We ran PET-OMAD-S (machine-learned potential) on BaZrN2 in R-3m and found that its C44 is 77.30 GPa, its Poisson's ratio from the Hill-averaged bulk and shear moduli is 0.240, its speed of sound (longitudinal, polycrystalline) is 6.155 km s⁻¹, its transverse sound velocity vt of the polycrystalline aggregate is 3.602 km s⁻¹ and its elastic Debye temperature θD is 476.3 K.

We ran PET-OMat-S (machine-learned potential) on NaCoRhF6 in P312 and found that its C44 is 17.32 GPa, its Poisson's ratio from the Hill-averaged bulk and shear moduli is 0.291, its speed of sound (longitudinal, polycrystalline) is 3.942 km s⁻¹, its transverse sound velocity vt of the polycrystalline aggregate is 2.142 km s⁻¹ and its elastic Debye temperature θD is 296.9 K.

When BaLuTe2Br in P4/mmm is calculated with PET-MAD-S 1.6 (machine-learned potential), the C44 is 12.13 GPa, the Poisson's ratio from the Hill-averaged bulk and shear moduli is 0.288, the speed of sound (longitudinal, polycrystalline) is 3.355 km s⁻¹, the transverse sound velocity vt of the polycrystalline aggregate is 1.831 km s⁻¹ and the elastic Debye temperature θD is 183.8 K.

We ran PET-OMat-S (machine-learned potential) on CrVF6 in R-3 and found that its C44 is 60.17 GPa, its Poisson's ratio from the Hill-averaged bulk and shear moduli is 0.026, its speed of sound (longitudinal, polycrystalline) is 4.789 km s⁻¹, its transverse sound velocity vt of the polycrystalline aggregate is 3.341 km s⁻¹ and its elastic Debye temperature θD is 456.4 K.

We ran GGA-PBEsol on Cs2CdF4 in I4/mmm and found that its C44 is 9.20 GPa, its Poisson's ratio from the Hill-averaged bulk and shear moduli is 0.329, its speed of sound (longitudinal, polycrystalline) is 3.295 km s⁻¹, its transverse sound velocity vt of the polycrystalline aggregate is 1.662 km s⁻¹ and its elastic Debye temperature θD is 201.7 K.

We ran PET-OMAD-S (machine-learned potential) on SrLaCu2Al12 in I4/mmm and found that its C44 is 38.12 GPa, its Poisson's ratio from the Hill-averaged bulk and shear moduli is 0.284, its speed of sound (longitudinal, polycrystalline) is 5.568 km s⁻¹, its transverse sound velocity vt of the polycrystalline aggregate is 3.056 km s⁻¹ and its elastic Debye temperature θD is 380.0 K.

When Pt2Pb3 in P-3m1 is calculated with PET-OMat-S (machine-learned potential), the C44 is 17.85 GPa, the Poisson's ratio from the Hill-averaged bulk and shear moduli is 0.401, the speed of sound (longitudinal, polycrystalline) is 2.461 km s⁻¹, the transverse sound velocity vt of the polycrystalline aggregate is 1.002 km s⁻¹ and the elastic Debye temperature θD is 115.1 K.

Measurements on Sn (I41/amd) find a Poisson's ratio of 0.33 (293 K, annealed), a Vickers hardness of 7.2 kgf/mm², or 0.0706 GPa (polycrystal, 99.8% Sn, cast), a longitudinal speed of sound of 3.32 km/s (293 K, isotropic solid) and a transverse speed of sound of 1.67 km/s (293 K, isotropic solid). Measurements on Sn (phase not stated) find a Debye temperature of 195 K (calorimetric, low temperature). We ran GFN1-xTB (tight binding) on hexagonal diamond tin and found that its C44 is 17.71 GPa, its Poisson's ratio from the Hill-averaged bulk and shear moduli is 0.340, its HV (empirical estimate) is 3.118 GPa, its speed of sound (longitudinal, polycrystalline) is 3.865 km s⁻¹, its transverse sound velocity vt of the polycrystalline aggregate is 1.902 km s⁻¹ and its elastic Debye temperature θD is 195.2 K.

We ran PET-OMAD-S+D3(BJ) (machine-learned potential) on LaInSe3 in R3m and found that its C44 is 7.14 GPa and its Poisson's ratio from the Hill-averaged bulk and shear moduli is 0.393.

When KZn4As3 in P4/mmm is calculated with PET-OMat-S (machine-learned potential), the C44 is 5.84 GPa, the Poisson's ratio from the Hill-averaged bulk and shear moduli is 0.304, the speed of sound (longitudinal, polycrystalline) is 3.052 km s⁻¹, the transverse sound velocity vt of the polycrystalline aggregate is 1.620 km s⁻¹ and the elastic Debye temperature θD is 190.3 K.

When HfAl4C5 in R-3m is calculated with SevenNet-l3i5 (machine-learned potential), the C44 is 76.74 GPa, the Poisson's ratio from the Hill-averaged bulk and shear moduli is 0.314, the speed of sound (longitudinal, polycrystalline) is 7.154 km s⁻¹, the transverse sound velocity vt of the polycrystalline aggregate is 3.728 km s⁻¹ and the elastic Debye temperature θD is 570.9 K.

When BaAuCu2 in R-3m is calculated with PET-OMat-S (machine-learned potential), the C44 is 8.75 GPa, the Poisson's ratio from the Hill-averaged bulk and shear moduli is 0.377, the speed of sound (longitudinal, polycrystalline) is 2.893 km s⁻¹, the transverse sound velocity vt of the polycrystalline aggregate is 1.286 km s⁻¹ and the elastic Debye temperature θD is 150.4 K.

We ran MACE-MPA-0 (machine-learned potential) on SrTaNiAs2 in I-4m2 and found that its C44 is 13.90 GPa, its Poisson's ratio from the Hill-averaged bulk and shear moduli is 0.350, its speed of sound (longitudinal, polycrystalline) is 3.724 km s⁻¹, its transverse sound velocity vt of the polycrystalline aggregate is 1.788 km s⁻¹ and its elastic Debye temperature θD is 215.8 K.

When ordered Hg0.25Zn0.75S0.5Te0.5 in R3m is calculated with Stillinger-Weber (force field), the C44 is 21.32 GPa, the Poisson's ratio from the Hill-averaged bulk and shear moduli is 0.359, the speed of sound (longitudinal, polycrystalline) is 4.551 km s⁻¹, the transverse sound velocity vt of the polycrystalline aggregate is 2.136 km s⁻¹ and the elastic Debye temperature θD is 244.9 K.

We ran SevenNet-l3i5 (machine-learned potential) on Co6NiTa2Si2 in P3m1 and found that its C44 is 38.07 GPa, its Poisson's ratio from the Hill-averaged bulk and shear moduli is 0.408, its speed of sound (longitudinal, polycrystalline) is 5.204 km s⁻¹, its transverse sound velocity vt of the polycrystalline aggregate is 2.055 km s⁻¹ and its elastic Debye temperature θD is 299.2 K.

When Zr2CoNiBi2 in P-4m2 is calculated with MACE-MPA-0 (machine-learned potential), the C44 is 53.56 GPa, the Poisson's ratio from the Hill-averaged bulk and shear moduli is 0.295, the speed of sound (longitudinal, polycrystalline) is 4.688 km s⁻¹, the transverse sound velocity vt of the polycrystalline aggregate is 2.526 km s⁻¹ and the elastic Debye temperature θD is 308.0 K.

In the lab, MnSi (P213) shows a Debye temperature of 660 K (single crystal, from elastic constants, from measured low-temperature elastic constants). We ran LDA on manganese monosilicide in Pm-3m and found that its C44 is 135.6 GPa, its Poisson's ratio from the Hill-averaged bulk and shear moduli is 0.301, its speed of sound (longitudinal, polycrystalline) is 7.966 km s⁻¹, its transverse sound velocity vt of the polycrystalline aggregate is 4.248 km s⁻¹ and its elastic Debye temperature θD is 646.7 K.

We ran MEAM (force field) on Pt5Cu in P-62m and found that its C44 is 54.36 GPa, its Poisson's ratio from the Hill-averaged bulk and shear moduli is 0.383, its speed of sound (longitudinal, polycrystalline) is 4.148 km s⁻¹, its transverse sound velocity vt of the polycrystalline aggregate is 1.807 km s⁻¹ and its elastic Debye temperature θD is 248.3 K.

We ran MACE-MPA-0 (machine-learned potential) on Co4Ni5In in P4/mmm and found that its C44 is 112.5 GPa, its Poisson's ratio from the Hill-averaged bulk and shear moduli is 0.309, its speed of sound (longitudinal, polycrystalline) is 5.607 km s⁻¹, its transverse sound velocity vt of the polycrystalline aggregate is 2.949 km s⁻¹ and its elastic Debye temperature θD is 429.6 K.

When Cd2HgSe3 in P3m1 is calculated with PET-OMAD-S (machine-learned potential), the C44 is 12.70 GPa, the Poisson's ratio from the Hill-averaged bulk and shear moduli is 0.369, the speed of sound (longitudinal, polycrystalline) is 3.301 km s⁻¹, the transverse sound velocity vt of the polycrystalline aggregate is 1.504 km s⁻¹ and the elastic Debye temperature θD is 165.5 K.

We ran PET-OMat-S (machine-learned potential) on TiNb2Cu in P4mm and found that its C44 is 36.87 GPa, its Poisson's ratio from the Hill-averaged bulk and shear moduli is 0.364, its speed of sound (longitudinal, polycrystalline) is 5.092 km s⁻¹, its transverse sound velocity vt of the polycrystalline aggregate is 2.355 km s⁻¹ and its elastic Debye temperature θD is 310.3 K.

We ran MEAM (force field) on Mn2FeNi3 in P4/mmm and found that its C44 is 69.92 GPa, its Poisson's ratio from the Hill-averaged bulk and shear moduli is 0.330, its speed of sound (longitudinal, polycrystalline) is 5.556 km s⁻¹, its transverse sound velocity vt of the polycrystalline aggregate is 2.797 km s⁻¹ and its elastic Debye temperature θD is 412.1 K.

When Mg4LaGe3 in P4/mmm is calculated with HSE06, the C44 is 30.18 GPa, the Poisson's ratio from the Hill-averaged bulk and shear moduli is 0.245, the speed of sound (longitudinal, polycrystalline) is 5.043 km s⁻¹, the transverse sound velocity vt of the polycrystalline aggregate is 2.930 km s⁻¹ and the elastic Debye temperature θD is 345.4 K.

When IrPtCu3Al5 in P4mm is calculated with MACE-MPA-0 (machine-learned potential), the C44 is 79.20 GPa and the Poisson's ratio from the Hill-averaged bulk and shear moduli is 0.400.